Task: estimate the r2SCAN+U result for monoclinic Zn₃Al₄Cr₂O₁₂ in No. 12.
Answer: maximum local magnetic moment 2.45 μB, volume magnetization μ_0M 0.00 T and energy advantage of parallel spin alignment over the best alternative arrangement -8 meV per magnetic atom

Task: estimate the r2SCAN+U result for CaCu2Sc2O6 in I4/mmm.
Answer: maximum local magnetic moment 0.59 μB, volume magnetization μ_0M 0.00 T and energy advantage of parallel spin alignment over the best alternative arrangement -189 meV per magnetic atom

Q: What does DFT (r2SCAN) give for monoclinic Fe₂Pt₅ in No. 15?
A: The maximum local magnetic moment is 3.44 μB, the volume magnetization μ_0M is 0.96 T, the abs(P(E_F)) is 57 % and the energy advantage of parallel spin alignment over the best alternative arrangement is 52 meV per magnetic atom.

Task: estimate the DFT (r2SCAN) result for monoclinic Lu₂V₂O₇ in No. 12 (remark: the magnetic order is undecided).
Answer: maximum local magnetic moment 0.77 μB, volume magnetization μ_0M 0.15 T and energy advantage of parallel spin alignment over the best alternative arrangement 0.0 meV per magnetic atom
Measurements on Lu2V2O7 (Fd-3m) find an ordered moment of 0.97 μB (powder, for V, 5 K, SQUID saturation moment per V) and a net moment of 0.176 μB/atom (at 5 K, by magnetisation measurements, on a polycrystal).

Task: estimate the r2SCAN+U+rVV10 result for triclinic BaTmCo₄O₇ in No. 1 (remark: 4f moments left out; the magnetic order is undecided).
Answer: maximum local magnetic moment 2.76 μB, volume magnetization μ_0M 0.00 T and energy advantage of parallel spin alignment over the best alternative arrangement -65 meV per magnetic atom

Task: estimate the DFT (r2SCAN) result for Bi5In2O12 in C2/m (remark: the magnetic order is undecided).
Answer: maximum local magnetic moment 0.15 μB, volume magnetization μ_0M 0.04 T, abs(P(E_F)) 56 % and energy advantage of parallel spin alignment over the best alternative arrangement 0.0 meV per magnetic atom

Task: estimate the DFT (r2SCAN) result for tetragonal Ca₅Sn₃O in No. 140 (remark: the magnetic order is undecided).
Answer: maximum local magnetic moment 0.06 μB, volume magnetization μ_0M 0.02 T, abs(P(E_F)) 28 % and energy advantage of parallel spin alignment over the best alternative arrangement 1 meV per magnetic atom

Task: estimate the r2SCAN+U result for Li5Ni2(PO4)3 in P21/m (remark: the magnetic order is undecided).
Answer: maximum local magnetic moment 1.70 μB, volume magnetization μ_0M 0.10 T and energy advantage of parallel spin alignment over the best alternative arrangement 0.0 meV per magnetic atom